Computed values

HfTiS2Se2 (C2/m), neutral Ti_{Hf} center, 36-atom simulation cell
functional: rVV10
N(E) within ~0.4 eV of EF: 0.254 states/eV per atom

CoAu2In2 (P3m1), Cu_{Au} center (11-fold site), 1/12 substitution
functional: HSE06
N(E) within ~0.4 eV of EF: 0.239 states/eV per atom
spin polarization P close to the Fermi level: -17.01 %
net spin magnetisation per cell: 11.73 Bohr magnetons
largest on-site spin moment: 2.047 Bohr magnetons

triclinic CuWO4 (P-1), Ru substituting for Cu, 1 in 4
functional: r2SCAN-L
remark: not the ground state
N(E) within ~0.4 eV of EF: 0.357 states/eV per atom
spin polarization P close to the Fermi level: -86.31 %
net spin magnetisation per cell: 3 Bohr magnetons
largest on-site spin moment: 0.966 Bohr magnetons

NiAs-type PtSn, Cu_{Sn} center, 1/16 substitution
functional: WC
N(E) within ~0.4 eV of EF: 0.367 states/eV per atom

Ta2MnRu3 (P4/mmm)
functional: AM05
N(E) within ~0.4 eV of EF: 0.643 states/eV per atom
spin polarization P close to the Fermi level: 14.69 %
largest on-site spin moment: 3.549 Bohr magnetons

VTaCSi (P-3m1), neutral v_{Ta} center, 32-atom simulation cell
functional: HSE06
N(E) within ~0.4 eV of EF: 0.297 states/eV per atom

NbSnPtS6 (P3m1), Cr_{Pt} center, 1/4 substitution
functional: rVV10
N(E) within ~0.4 eV of EF: 0.401 states/eV per atom
spin polarization P close to the Fermi level: 16.49 %
net spin magnetisation per cell: 2.618 Bohr magnetons
largest on-site spin moment: 2.484 Bohr magnetons

CuAu-type NbIr, As_{Ir} center, 1/16 substitution
functional: PBEsol
N(E) within ~0.4 eV of EF: 0.760 states/eV per atom

V6WSi (Pm-3), neutral v_{Si} center, 32-atom simulation cell
functional: HSE06
N(E) within ~0.4 eV of EF: 0.697 states/eV per atom

Heusler TiCo2Al (Fm-3m)
functional: LDA (VWN)
N(E) within ~0.4 eV of EF: 0.774 states/eV per atom
spin polarization P close to the Fermi level: 9.34 %
largest on-site spin moment: 0.224 Bohr magnetons
measured: ordered moment 0.35 μB (for Co)

Mg3HfNi4 (P4/mmm)
functional: r2SCAN+SOC
N(E) within ~0.4 eV of EF: 0.574 states/eV per atom

Mg3Zr2 (R-3m), Hf_{Zr} center, 1/14 substitution
functional: PBEsol
N(E) within ~0.4 eV of EF: 0.787 states/eV per atom

ZrV2B2 (I4/mmm), Mo_{V} center, 1/10 substitution
functional: PBEsol
N(E) within ~0.4 eV of EF: 0.472 states/eV per atom

Ca2Zn3Ge (Pmc21)
functional: r²SCAN
N(E) within ~0.4 eV of EF: 0.331 states/eV per atom

La2YPt2 (P4/mbm)
functional: r2SCAN+SOC
N(E) within ~0.4 eV of EF: 0.887 states/eV per atom

TiSi2 (P3212), Ir substituting for Ti, 1 in 9
functional: r²SCAN
N(E) within ~0.4 eV of EF: 0.338 states/eV per atom